First-principles data

AgBi2SnS5 (space group #36) | r2SCAN+rVV10 | heat of formation: -0.33 eV atom⁻¹
Ag2PF6 (space group #15) | r²SCAN | heat of formation: -2.14 eV atom⁻¹
Mg2RhP (space group Amm2) | r²SCAN | heat of formation: -0.62 eV atom⁻¹
Na2Lu2B2TeO10 (space group #14) | r²SCAN | heat of formation: -2.63 eV atom⁻¹
BaMg(CO3)2 (space group R-3c) | r²SCAN | heat of formation: -2.33 eV atom⁻¹ [experiment: formation enthalpy = -2351 kJ/mol (298.15 K, temperature dependence of the solubility product)]
Sr2Pd3AuZn4 (space group P-4m2) | r²SCAN | heat of formation: -0.57 eV atom⁻¹
ZrAgZn2 (space group #225) | r²SCAN | heat of formation: -0.18 eV atom⁻¹
Ti5MnIr6 (space group #71) | r²SCAN | heat of formation: -0.89 eV atom⁻¹
Sr3CaNi (space group #11) | r²SCAN | heat of formation: 0.04 eV atom⁻¹
Cs3KAu3 (space group C2/m) | r²SCAN | heat of formation: -0.28 eV atom⁻¹
KNaCeBr6 (space group #102) | r2SCAN+rVV10 | heat of formation: -1.80 eV atom⁻¹
ferroelectric RbH2PO4 | r²SCAN | heat of formation: -1.96 eV atom⁻¹ [experiment: RbH2PO4 (I-42d): formation enthalpy = -1569.7 kJ/mol, or -2.0336 eV/atom (298 K)]
C13H19ClO3 (space group #2) | r2SCAN+rVV10 | heat of formation: -0.29 eV atom⁻¹
Rb3Li2GaF9 (space group P-3m1) | r²SCAN | heat of formation: -2.85 eV atom⁻¹
Fe3Co3Ga2 (space group #47) | r²SCAN | heat of formation: -0.16 eV atom⁻¹
BaAg2MnS4 (space group I222) | r²SCAN | heat of formation: -0.91 eV atom⁻¹